Calculated properties

VMn₂ in Fd3̄m was studied in DFT (r2SCAN), where its V/N equals 11.6 Å³/atom.

Pb2SnCd2Se5 in I4mm was studied in DFT (r2SCAN), where its V/N equals 26.8 Å³/atom.

C₉H₆AuClN₃PS₃ in P1̄ (under 6 GPa pressure) was studied in PET-OMat-S+D3(BJ) (machine-learned potential), where its V/N equals 11.0 Å³/atom. Experiment gives C9H6AuClN3PS3 (P-1) at ambient pressure a volume of 14.09 Å³/atom (100 K, diffraction).

Within DFT-PBEsol, tetrataenite (NiFe) (+1.5% [110] uniaxial strain) is found to have a V/N of 10.8 Å³/atom. In the lab, unstrained NiFe (P4/mmm) shows a volume of 11.49 Å³/atom (diffraction).

Within r2SCAN+SOC, MoOs₃ in Pmmn (+0.75% (100) biaxial strain) is found to have a V/N of 14.5 Å³/atom.

ZrS₂I₂ in P1̄ (+0.5% (001) biaxial strain) was studied in HSE06+D3, where its V/N equals 32.0 Å³/atom.

Ni2In-type calcium dihydride (relaxed from Cmcm) was studied in r2SCAN+D3(BJ), where its V/N equals 10.9 Å³/atom. Measurements on CaH2 (Pnma) find a volume of 11.98 Å³/atom (diffraction).

Within DFT (r2SCAN), Y₈CoAg₂ in C2/m (+1.5% [001] uniaxial strain) is found to have a V/N of 27.0 Å³/atom.

RuCu₃Ga₅ in I4̄m2 (under 20 GPa pressure) was studied in CHGNet 0.3.0 (machine-learned potential) (remark: doubtful: it relaxed to a cell whose proportions differ from the given one's by over 8%), where its V/N equals 14.1 Å³/atom.

Within hybrid DFT (HSE06), SrAg₂Te₂ in C2/c is found to have a V/N of 31.7 Å³/atom.

Within DFT (r2SCAN), HfAu₅Zn₄ in P4/mmm (+2% (001) biaxial strain) is found to have a V/N of 16.5 Å³/atom.

Within DFT (r2SCAN), Mg₃SnSi₂O₈ in C2/m (-1% (100) biaxial strain) is found to have a V/N of 11.9 Å³/atom.

Zn₆N in P3̄1m was studied in MACE-MPA-0 (machine-learned potential), where its V/N equals 14.1 Å³/atom.

MnPt₂Al in Cmmm (+2% (010) biaxial strain) was studied in rVV10 (remark: not the ground state), where its V/N equals 15.3 Å³/atom.

Within DFT-PBEsol, PtNiAl₂ in Fm3̄m is found to have a V/N of 13.1 Å³/atom.

Within rev-vdW-DF2, TaMo₂S₃Se₃ in Cm is found to have a V/N of 19.9 Å³/atom.

Within DFT-PBEsol, BiMn₂F₉ in P3̄m1 is found to have a V/N of 16.6 Å³/atom.

Within MACE-MPA-0 (machine-learned potential), BaLiNiF6 in C2 (remark: doubtful) is found to have a V/N of 15.5 Å³/atom.

Within DFT (r2SCAN), V4Re3 in I4/mmm is found to have a V/N of 13.8 Å³/atom.

Within DFT (r2SCAN), WAg₁₂ in Im3̄ is found to have a V/N of 17.9 Å³/atom.

Within r2SCAN+D3(BJ)-ATM, C₇H₄BrNSe in P2₁ is found to have a V/N of 13.0 Å³/atom.

Within MACE-MPA-0 (machine-learned potential), Cu2ZnGeS4 in Ama2 is found to have a V/N of 19.1 Å³/atom.

Mo₅Ge₃ in I4/mcm (+1.5% [001] uniaxial strain) was studied in PET-OMAD-S (machine-learned potential), where its V/N equals 14.9 Å³/atom.

YMn2Sn2 in I4/mmm was studied in DFT-PBEsol (remark: not the ground state), where its V/N equals 19.8 Å³/atom.

MgLa₂SiO₆ in R3̄ was studied in GAM, where its V/N equals 11.5 Å³/atom.

Within DFT-PBEsol, NaGaCl₃Br in Cc is found to have a V/N of 29.6 Å³/atom.

Li₃AgI₄ in Fmm2 was studied in DFT-PBEsol, where its V/N equals 32.1 Å³/atom.

Within DFT (r2SCAN), Hf₄Fe₄Ir₂Rh₂AlIn₃ in Fmm2 is found to have a V/N of 15.5 Å³/atom.

Ba₃Sr₅Ti₈O₂₄ in P4/mmm (+1.5% (110) biaxial strain) was studied in rigid-ion Morse (force field), where its V/N equals 12.6 Å³/atom.

Within OFR2, Na2InAlSe4 in I-4 is found to have a V/N of 27.7 Å³/atom.

MgScAlTe4 in I-4 (+0.5% uniaxial strain along [110]) was studied in DFT (r2SCAN), where its V/N equals 34.9 Å³/atom.

Sn₃Si₆C in Imm2 (+0.5% (001) biaxial strain) was studied in DFT (r2SCAN), where its V/N equals 21.9 Å³/atom.